formula; space group; functional; remark; calculated band gap [eV]; experiment
C16K8Na7Ru; Pm, #6; r2SCAN; -; 1.23; -
TiW17S36; P-6m2; HSE06; without spin-orbit coupling; 0.12; -
BaP10; Cmc21, #36; r2SCAN; -; 1.47; -
3R-AgInO2; -; HSE06; -; 1.63; optical gap 1.9 eV (optical onset)
B2Ca3N4; Pm-3m, #221; DD-r²SCANH; -; 4.15; -
ordered ZnTe0.8S0.2; Imm2, #44; HSE06; -; 1.97; -
LuO(OH); Pnma; r2SCAN; -; 4.86; -
V9S11; C2/m; HSE06; -; 0.58; -